## tetragonal PdRu3Sc4 (P4/mmm), substitutional Cu impurity at the Pd site, 1 of 4 replaced
DFT-r2SCAN results
unit-cell edge length a: 4.535 Å
c lattice constant: 6.425 Å
⟨dNN⟩ (dopant site, 8-fold coordination): 2.797 Å
ΔV/V (per-atom volumes): -0.236 %

## hexagonal PtRh2Ru7 (P-6m2), substitutional Ag impurity at the Ru site (site 3 of 4), Ag doping level: 4.76%
DFT-r2SCAN results
unit-cell edge length a: 2.716 Å
c lattice constant: 21.66 Å
⟨dNN⟩ (dopant site, 12-fold coordination): 2.715 Å
ΔV/V (per-atom volumes): 0.680 %

## rhombohedral nickel titanium oxide (NiTiO3) (R3c)
DFT-r2SCAN results
remark: not the ground state
unit-cell edge length a: 5.006 Å
c lattice constant: 13.81 Å
observed: NiTiO3 (R3c): a = 5.039, c = 13.84 Å (film, high-resolution X-ray diffraction)

## orthorhombic Mg5Sb (Cmmm)
DFT-r2SCAN results
unit-cell edge length a: 4.382 Å
b lattice parameter: 14.03 Å
c lattice constant: 4.405 Å
mass density: 2.985 g/cm^3
average nearest-neighbour interatomic distance: 3.107 Å
minimum distance between any two atoms: 3.107 Å

## tetragonal Ge7Sn (P-4m2), substitutional Al impurity at the Sn site, 1 of 4 replaced
DFT-r2SCAN results
unit-cell edge length a: 4.063 Å
c lattice constant: 11.60 Å
⟨dNN⟩ (dopant site, 4-fold coordination): 2.470 Å
ΔV/V (per-atom volumes): -1.494 %

## rhombohedral Al5As7In2 (R3m), substitutional Hg impurity at the In site (site 1 of 2), 1 of 6 replaced
DFT-r2SCAN results
unit-cell edge length a: 4.084 Å
c lattice constant: 70.76 Å
⟨dNN⟩ (dopant site, 4-fold coordination): 2.603 Å
ΔV/V (per-atom volumes): -0.210 %

## orthorhombic MoSSe3W (Pmm2), substitutional P impurity at the S site, 1 of 8 replaced
r²SCAN+D3(BJ) results
unit-cell edge length a: 3.279 Å
b lattice parameter: 12.74 Å
c lattice constant: 5.671 Å
⟨dNN⟩ (dopant site, 3-fold coordination): 2.424 Å
ΔV/V (per-atom volumes): -0.643 %

## MgCd3HgTe5 (R3m), As substituting for Te (next to 3 Cd and 1 Mg), 1 in 20
DFT-r2SCAN results
unit-cell edge length a: 4.603 Å
c lattice constant: 56.53 Å
⟨dNN⟩ (dopant site, 4-fold coordination): 2.595 Å
ΔV/V (per-atom volumes): -1.247 %